DFT results

Crystal; Space group; Theory; Remark; Result; experiment
tetragonal TiSiO4; I-4; PBE+U; doubtful; me* 6.09 m₀; -
tetragonal Ca4BiAs; I4mm; MACE-MPA-0 (machine-learned potential); -; incompressibility 32 GPa; -
simple cubic Bi; -; LDA+SOC; -; mean atomic volume 33.6 A^3/atom; Bi (R-3m): volume = 35.38 Å³/atom (diffraction)
trigonal CuCo2MnGe2; P-3m1; DFT-PBEsol; -; formation energy from the elements -0.13 eV/atom; -